{"formula": "hafnium(IV) oxide (HfO2)", "case": "(100) thin film, ~7 Å thick, outermost O replaced by S", "xc": "DFT-PBEsol", "vacuum work function [eV]": 4.2}
{"formula": "hexagonal cobalt metal (Co)", "sg": "P6/mmm, no. 191", "case": "(10-11) slab, 9.8-Å-thick slab", "xc": "TM", "vacuum work function [eV]": 5.0, "lab value": "Co (hcp, P63/mmc): work function 4.92 eV (He I UPS)"}
{"formula": "ThPtAl", "sg": "P-62m", "case": "(10-10) surface, 18.7 Å film", "xc": "DFT-HSE06", "vacuum work function [eV]": 3.0}
{"formula": "trigonal intermetallic Ti6Ta2Mo", "sg": "P-3, no. 147", "case": "(11-20) slab, 11.8-Å-thick slab", "xc": "r2SCAN+SOC", "vacuum work function [eV]": 3.5}